Calculated properties

According to PET-OMAD-S+D3(BJ) (machine-learned potential), Al5P3As2 (R3m) has a volume per atom of 20.8 Å^3/atom. At the MACE-MPA-0+D3(BJ) (machine-learned potential) level, R-Nb$_{2}$O$_{5}$ shows a volume per atom of 14.5 Å^3/atom. In experiments on it, the volume is 14.64 Å³/atom (diffraction). According to DFT-PBEsol, In$_{4}$Ga$_{2}$As$_{3}$P$_{3}$ (No. 1) (remark: doubtful: it relaxed to a cell whose proportions differ from the given one's by over 8%) has a volume per atom of 24.8 Å^3/atom. According to GFN1-xTB (tight binding), Sn3Si5 (Pm) has a volume per atom of 25.5 Å^3/atom. At the DFT-PBEsol level, CGeSi4 (Imm2) shows a volume per atom of 16.7 Å^3/atom. According to MACE-MPA-0+D3(BJ) (machine-learned potential), cubic SrSnO$_{3}$ (No. 221) has a volume per atom of 13.6 Å^3/atom. In experiments on SrSnO3 (Pnma), the volume is 13.07 Å³/atom (diffraction). According to WC, Cd$_{2}$STe (No. 31) has a volume per atom of 28.9 Å^3/atom. At the PBE+D3(BJ) level, skippenite (Bi$_{2}$Se$_{2}$Te) (No. 166) shows a volume per atom of 29.9 Å^3/atom. Measurements on it find a volume of 29.43 Å³/atom (diffraction). At the DFT-PBE level, Zr$_{2}$CN (No. 123) shows a volume per atom of 12.6 Å^3/atom. According to DFT-r2SCAN, Bi$_{3}$GaBr$_{3}$ (No. 221) has a volume per atom of 32.4 Å^3/atom. At the PET-OMat-S+D3(BJ) (machine-learned potential) level, ZrSnN2Cl2 (C2/m) shows a volume per atom of 17.5 Å^3/atom. At the SevenNet-0 (machine-learned potential) level, Nb3Co8 (C2/m) shows a volume per atom of 12.3 Å^3/atom. According to PBE+D3(BJ), AgP$_{2}$SbSe$_{6}$ (No. 5) has a volume per atom of 25.0 Å^3/atom. At the DFT-PBE level, SnSiO$_{4}$ (No. 65) shows a volume per atom of 10.3 Å^3/atom. According to DFT-PBE, La$_{4}$N$_{2}$S$_{3}$ (No. 58) has a volume per atom of 24.1 Å^3/atom. At the DFT-PBE level, B1 MnO (remark: not the ground state) shows a volume per atom of 11.0 Å^3/atom. When MnO (Fm-3m) is measured, the volume is 10.98 Å³/atom (diffraction).